Ge2MoCrTe6, nanosheet, +2% in-plane uniaxial strain perpendicular to the shortest lattice vector, other dimensions fixed; DFT-HSE06; highest spin moment of any atom: 3.393 μB
SiSSe in #156; PET-OMat-S+D3(BJ) (machine-learned potential); elastic modulus C44: 7.05 GPa
Cs2PbSnBr5Cl in #38; DFT-PBEsol; electron band mass: 0.15 m₀
GaP in P63/mmc; LDA (VWN); computed energy band gap: 0.47 eV [experiment: GaP (zincblende, F-43m): band gap 2.27 eV (300 K, indirect)]
AgBiSeTe in R3m, +2.4% biaxial strain in the (11-20) plane; CHGNet 0.3.0 (machine-learned potential); strain energy: 0.241 meV per atom; half-trace of the in-plane stress tensor (compression negative): 0.030 GPa
Na3H6PO7 in #146; DFT-r2SCAN (remark: doubtful: it includes the strain energy of another functional's geometry); formation energy: -1.71 eV/atom
ordered SnSi1.5Ge0.5C2 in #8, +2% equibiaxial strain in (001); DFT-r2SCAN; lattice parameter along the a axis: 6.045 Å; b lattice parameter: 3.495 Å; unit-cell edge length c: 14.34 Å; ρ: 4.898 g/cm^3; average nearest-neighbor distance: 2.029 Å; out-of-plane strain ε⊥ for the (001) orientation: -0.671 %
rock-salt NaBr in Fm-3m, +0.75% biaxial strain in the (111) plane; DFT-HSE06; computed direct band gap: 5.134 eV [experiment: unstrained NaBr (rock-salt, Fm-3m): band gap 7.5 eV (approximate)]
TiO2 (titanium dioxide) in #152, +1% uniaxial deformation along [0001]; rSCAN (remark: doubtful); hole effective mass (harmonic mean over directions): 1.708 m₀ [experiment: unstrained TiO2 (anatase, I41/amd): hole mass 0.8 m_e (298 K)]
WMo in Cmmm; DFT-PBEsol; ρ: 14.97 g/cm^3; average nearest-neighbor distance: 2.721 Å; lattice parameter along the a axis: 3.139 Å; b lattice parameter: 4.446 Å; unit-cell edge length c: 4.448 Å; ⟨d⟩ from the W site to its 8 NNs: 2.721 Å
neodymium nickel carbide NdNi3C in #221, under 6 GPa; DFT-PBEsol; total magnetic moment per atom: 0.48 μB/atom
cadmium mercury zinc sulfide CdHgZnS3 in #156, -1.2% equibiaxial strain in (0001); SevenNet-0 (machine-learned potential); lowest ω_opt(Γ) (< 0 if imaginary): 30.89 cm^-1
AgCrAs2O7 in #5; PBE+U; highest spin moment of any atom: 2.950 μB
magnesium tin tantalum oxide MgSnTa2O8 in #38; mBJ; electron band mass: 1.29 m₀
CdCN2 in R-3m; DFT-r2SCAN; ρ: 4.755 g/cm^3; average nearest-neighbor distance: 1.517 Å; lattice parameter along the a axis: 3.556 Å; unit-cell edge length c: 14.58 Å; ⟨d⟩ from the Cd site to its 6 NNs: 2.378 Å [experiment: a = 3.532, c = 14.555 Å (diffraction)]
ordered PdIn0.5Al1.5 in #42; DFT-PBEsol; D(E) averaged from about 0.2 eV below to about 0.2 eV above EF: 0.405 states/eV per atom